Simulation summary

Within DFT-PBEsol, tetragonal Ni2 Pd1 Pt1 (#123) is found to have a volume per atom of 12.7 Å3/atom.
Within HSE12+SOC, Ba2IrO4 (I4/mmm) (-0.5% biaxial strain in the (110) plane) is found to have a volume per atom of 15.1 Å3/atom.
monoclinic ordered Si0.5Ge0.5 (#12) (at 2 GPa) was studied in HSE12, where its volume per atom equals 20.8 Å3/atom.
Within DFT-PBEsol, monoclinic La1 N4 Sr1 (#5) is found to have a volume per atom of 14.5 Å3/atom.
tetragonal Ba1 K2 Mg1 P2 (#115) was studied in PET-MAD-S 1.6 (machine-learned potential), where its volume per atom equals 32.7 Å3/atom.
orthorhombic Pt1 Rh2 Zn1 (#65) was studied in DFT-PBEsol, where its volume per atom equals 13.8 Å3/atom.
tetragonal Ca1 N1 O2 Ta1 (#99) was studied in hybrid DFT (HSE06), where its volume per atom equals 13.3 Å3/atom.
Ni5AuSn6 (R-3) (at 4 GPa) was studied in DFT (r2SCAN), where its volume per atom equals 17.3 Å3/atom.
cubic Nb1 Zr1 (#221) was studied in DFT (LDA), where its volume per atom equals 19.1 Å3/atom.
Within DFT-PBEsol, MgHg3SeTe3 (Cm) is found to have a volume per atom of 32.7 Å3/atom.
trigonal Mg2 O3 Zn1 (#156) (at 3 GPa) was studied in PET-OMat-S (machine-learned potential), where its volume per atom equals 12.0 Å3/atom.
Within SevenNet-0 (machine-learned potential), tetragonal ordered In0.5Al0.5P (#115) (at 1 GPa) is found to have a volume per atom of 23.0 Å3/atom.
hexagonal La1 Si3 Ti1 (#194) was studied in DFT (LDA), where its volume per atom equals 18.3 Å3/atom.
orthorhombic C1 Cs1 (#71) was studied in WC, where its volume per atom equals 33.2 Å3/atom.
tetragonal As1 Mn2 (#129) was studied in SevenNet-l3i5 (machine-learned potential), where its volume per atom equals 13.8 Å3/atom. In the lab, it shows a volume of 14.86 Å³/atom (diffraction).
tetragonal Au1 Pd1 Zn1 (#107) was studied in r2SCAN+SOC, where its volume per atom equals 15.1 Å3/atom.
Within PET-MAD-S 1.6+D3(BJ) (machine-learned potential), trigonal Bi1 Cl6 In1 (#149) is found to have a volume per atom of 28.9 Å3/atom.
monoclinic Ac1 Na1 Se4 Sr2 (#10) was studied in MACE-MPA-0 (machine-learned potential), where its volume per atom equals 31.0 Å3/atom.
tetragonal Ga2 N1 P1 (#123) (biaxially strained by -2.4% in the (001) plane) was studied in OFR2, where its volume per atom equals 12.8 Å3/atom.
tetragonal Al1 Cu1 Te2 (#122) (biaxially strained by -2.4% in the (001) plane) was studied in PET-OMat-S (machine-learned potential), where its volume per atom equals 27.4 Å3/atom.
Within DFT (r2SCAN), Hf2ZrVN4 (Pmm2) is found to have a volume per atom of 11.0 Å3/atom.
orthorhombic ordered Ba2Sb0.25As0.75 (#38) was studied in r2SCAN+SOC, where its volume per atom equals 39.6 Å3/atom.
Within PET-OMAD-S (machine-learned potential), B2 RuSi is found to have a volume per atom of 12.3 Å3/atom.
cubic Au1 In1 Zr1 (#216) was studied in DFT (r2SCAN), where its volume per atom equals 22.5 Å3/atom.
LiICl2 (P63/mmc) was studied in WC, where its volume per atom equals 26.9 Å3/atom.
monoclinic Ir1 O4 Tl4 (#12) was studied in DFT-PBEsol, where its volume per atom equals 19.6 Å3/atom.
Within DFT (r2SCAN), tetragonal Bi2 Cd1 Ge1 (#122) is found to have a volume per atom of 34.8 Å3/atom.
Within sX-LDA, orthorhombic Pb1 S1 Se1 (#31) is found to have a volume per atom of 28.6 Å3/atom.
rhombohedral C1 Se2 V2 (#166) was studied in HSE06+D3(BJ), where its volume per atom equals 13.8 Å3/atom.
tetragonal Hf1 Ni1 Y1 (#129) was studied in DFT (r2SCAN), where its volume per atom equals 21.5 Å3/atom.
Within rSCAN, tetragonal Ag1 In1 Sb1 (#129) is found to have a volume per atom of 25.4 Å3/atom.
Within PBE0+SOC, tetragonal Cu2CdGeSe4 (biaxially strained by -1.2% in the (001) plane) is found to have a volume per atom of 23.1 Å3/atom.